First-principles data

formula  symmetry  case  measured  method  remark  atomic volume [Å³ per atom]
monoclinic AlGaNSb  Pc, no. 7  -  -  DFT-PBE  -  18.6
AgCuAl  P3m1  +2.4% uniaxial strain along [0001]  -  PET-OMAD-S (machine-learned potential)  -  14.8
cubic AgCu2Ti  F-43m, no. 216  -  -  DFT-PBE  -  14.6
Hf3WO8  Cmmm  -1.5% biaxial strain in the (001) plane  -  PET-MAD-S 1.6 (machine-learned potential)  -  12.1
orthorhombic MgFeF4  Cmmm, no. 65  -  -  DFT-PBEsol  -  11.5
tetragonal ordered In0.5Ga0.5N  I-42d, no. 122  -  -  GFN1-xTB (tight binding)  -  14.8
Co2OTe  P3m1  +2.4% uniaxial strain along [11-20]  -  PET-OMat-S (machine-learned potential)  doubtful: it relaxed to a cell whose proportions differ from the given one's by over 8%  17.4
rutile hafnium dioxide  -  at a pressure of 6 GPa  HfO2 (P21/c) at ambient pressure: volume = 11.53 Å³/atom (diffraction)  SCAN  -  12.0
hexagonal AlSn2N  P6_3/mmc, no. 194  -  -  WC  -  18.7
cubic Co3Fe  Pm-3m, no. 221  -  -  DFT-PBEsol  -  10.6
Pb7S5Te2  C2/m  -1.5% uniaxial strain along [010]  -  PET-OMat-S (machine-learned potential)  -  29.2
alpha-lithium metaaluminate  R-3m, no. 166  (0001) biaxial strain, ε = -1%  unstrained LiAlO2 (P41212): volume = 10.52 Å³/atom (diffraction)  PET-OMat-S (machine-learned potential)  -  8.1
GaAlN2  P3m1  -  -  PBE+D3  -  11.1
Cd2SeTe  P-4m2  -  -  SCAN  -  31.4
ZrV2  I4/mmm  -  ZrV2 (Fd-3m): volume = 17.01 Å³/atom (diffraction)  DFT-PBEsol  -  16.1
FeZnO2  P-6m2  -  -  MACE-MPA-0 (machine-learned potential)  not the ground state  12.2
Gd2Zn6Ge3  P-62m  -  volume = 18.29 Å³/atom (diffraction)  PBE+U  -  18.6
ZrW3Si4  Pmm2  -  -  DFT-PBE  -  15.8
orthorhombic Na4MgMn3F12  Cmmm, no. 65  -  -  PBE+U  -  14.3
trigonal ordered In0.5Ga0.5Sb  P3m1, no. 156  -  -  SevenNet-0 (machine-learned potential)  -  33.3
BaPbN2C2S2Cl2  Pm  -1.6% uniaxial strain along [010]  -  DFT-PBEsol  -  21.3
β-zirconium  -  at a pressure of 1.5 GPa  Zr (Im-3m) at ambient pressure: volume = 23.72 Å³/atom (diffraction)  EAM (force field)  -  22.5
maricite NaMnPO4  Pnma  -  volume = 11.46 Å³/atom (diffraction)  DFT-r2SCAN  not the ground state  11.8
tetragonal AuMnSb  I-4m2, no. 119  -  AuMnSb (F-43m): volume = 21.58 Å³/atom (diffraction)  DFT (LDA)  -  20.5
bcc vanadium metal  -  -  volume = 13.86 Å³/atom (diffraction)  DFT-PBE  -  13.6
tetragonal ordered Cd0.5Zn0.5Te  P-4m2, no. 115  -  -  Stillinger-Weber (force field)  -  31.1
Heusler FeCo2In  Fm-3m, no. 225  (001) biaxial strain, ε = +3%  unstrained FeCo2In (Fm-3m): volume = 11.67 Å³/atom (diffraction)  DFT-PBE  -  13.7
Ta3AlC2 MAX phase  -  (0001) biaxial strain, ε = +1.2%  unstrained Ta3AlC2 (P63/mmc): volume = 13.18 Å³/atom (293 K, diffraction)  DFT-r2SCAN  -  13.4
rhombohedral EuSrSeTe  R3m, no. 160  -  -  MACE-MPA-0 (machine-learned potential)  -  33.1
Sn3Si7  R3m  -  -  DFT-PBEsol  -  24.0
Li4NiPdAs4  C2/m  -  -  DFT-PBEsol  -  17.0
AlB2-type yttrium disilicide  -  -  volume = 17.71 Å³/atom (diffraction)  MACE-MPA-0 (machine-learned potential)  -  19.3